CH7P7O4 (Pc)
functional: rev-vdW-DF2
electron effective mass: 2.58 electron masses

Hf3Ti3CoSeS (P-6), -1.6% biaxial strain in the (0001) plane
functional: DFT (PBEsol)
volume: 16 Å³ per atom

Zr3Ti3CoSeS (P-6)
functional: HISS+SOC
calculated band gap: 0.0 eV

LaSn (Cmcm), applied [100]–[010] shear of +3%
functional: SCAN+rVV10
density of states within about 0.2 eV of the Fermi level: 0.743 states/eV per atom
mean Fermi velocity: 3.602 10⁵ m/s

AgSbTe2 (Cmmm)
functional: HSE06 hybrid DFT
remark: doubtful: it includes the strain energy of another functional's geometry
energy relative to the Amm2 structure: -33.06 meV/atom

Lu4Sc2RhO12 (P1)
functional: r²SCAN+rVV10
largest spin moment on one atom: 1.351 μB

B2 PdAl (Pm-3m), uniaxial [111] strain of +1%, laterally clamped
functional: HISS
density of states within about 0.2 eV of the Fermi level: 0.245 states/eV per atom
mean Fermi velocity: 13.41 10⁵ m/s
energy relative to the unstrained cell: 1.185 meV/atom
uniaxial stress, positive in tension: 2.441 GPa

ZrSn2PtS8 (P3m1), uniaxial [1-100] strain of +3%, laterally clamped
functional: r²SCAN+rVV10
mean distance to the nearest neighbour: 2.528 Å
shortest distance from S to its first shell of neighbours: 2.416 Å
longest distance from S to its first shell of neighbours: 2.607 Å

CaZrPI (R3m)
functional: r2SCAN meta-GGA
remark: doubtful: the average over energy may be far from the value at the Fermi level itself, and can even change the other way
density of states within about 0.2 eV of the Fermi level: 0.461 states/eV per atom

IrGa4Al (I4/mcm), (001) biaxial strain, ε = -1.2%
functional: optB88-vdW
remark: doubtful: the average over energy may be far from the value at the Fermi level itself, and can even change the other way
density of states within about 0.4 eV of the Fermi level: 0.375 states/eV per atom

In3GaTe3Se (Cm)
functional: DFT (PBEsol)
density of states within about 0.2 eV of the Fermi level: 0.420 states/eV per atom

HfCu2 (I4/mmm)
functional: r2SCAN meta-GGA
volume: 15 Å³ per atom

Mg2Sn2P3As (C2)
functional: HSE06 hybrid DFT
calculated smallest direct gap: 1.886 eV
shear modulus (Hill average): 28.75 GPa
Young's modulus (Hill average): 74.49 GPa
Poisson's ratio (Hill average): 0.296
longitudinal speed of sound in a polycrystal: 5.186 km/s
transverse speed of sound in a polycrystal: 2.794 km/s

gurimite (Ba3V2O8), +0.5% [1-100] uniaxial strain
functional: PET-MAD-S 1.6 (machine-learned potential)
volume: 16 Å³ per atom
experiment: unstrained Ba3V2O8 (R-3m): volume 15.88 Å³/atom (diffraction)

Ni3Au4 (I4/mmm), -1.2% uniaxial strain along [100]
functional: DFT (PBEsol)
lattice constant c: 24.82 Å
density: 16.16 g/cm³
mean distance to the nearest neighbour: 2.560 Å
shortest distance from Au to its first shell of neighbours: 2.629 Å
longest distance from Au to its first shell of neighbours: 3.012 Å
mean transverse strain: 0.582 %

Si7Ge5 (Cm)
functional: r2SCAN meta-GGA
mean distance from the Si site to its first shell of neighbours: 2.709 Å